| Formula | Space group | Functional | Remark | Highest zone-center phonon [cm⁻¹] | lab value |
|---|---|---|---|---|---|
| rock-salt lanthanum monosulfide | - | r2SCAN+D3 | without LO-TO splitting | 265 | - |
| α-potassium lutetium tungstate | - | vdW-DF2 | without LO-TO splitting | 875 | - |
| rock-salt RbF | Fm-3m | r2SCAN+D4 | without LO-TO splitting | 160 | highest zone-centre phonon 156 cm⁻¹ (far-infrared reflection) |
| wurtzite BeO | P63mc | AM05 | without LO-TO splitting | 866 | highest zone-centre phonon 1097 cm⁻¹ (bromellite, Raman) |